crystal & symmetry & functional & mean atomic volume [Å³ per atom] & experiment \\
\hline
Ca2Ac3Ni2N3 & Cmmm & r2SCAN & 21.0 & - \\
Th2PtC2 & I4/mmm & r2SCAN & 18.3 & - \\
huntite-type TmAl$_{3}$(BO$_{3}$)$_{4}$ & - & r2SCAN & 8.9 & volume 8.96 Å³/atom (293 K, diffraction) \\
LiSrSb & P6$_{3}$/mmc & r2SCAN+rVV10 & 27.8 & LiSrSb (Pnma): volume 27.29 Å³/atom (diffraction) \\
LaCoBe$_{2}$ & Cmmm & r2SCAN+rVV10 & 17.1 & - \\
LuReB$_{4}$ & Cmmm & PBEsol & 9.8 & - \\
K$_{2}$NaInP$_{2}$ & Ibam & r2SCAN+rVV10 & 26.9 & volume 27.34 Å³/atom (diffraction) \\
CaMo$_{2}$Al$_{4}$H & I4/mmm & r2SCAN & 15.3 & - \\
wurtzite-kesterite Cu$_{2}$ZnGeO$_{4}$ & - & r2SCAN & 11.8 & - \\
ZnGa$_{2}$S$_{4}$ & P-42m & r2SCAN & 20.7 & - \\
LaAcO$_{2}$Te & Cmmm & r2SCAN & 23.6 & - \\
MgMo$_{2}$Pt & F-43m & r2SCAN & 15.6 & - \\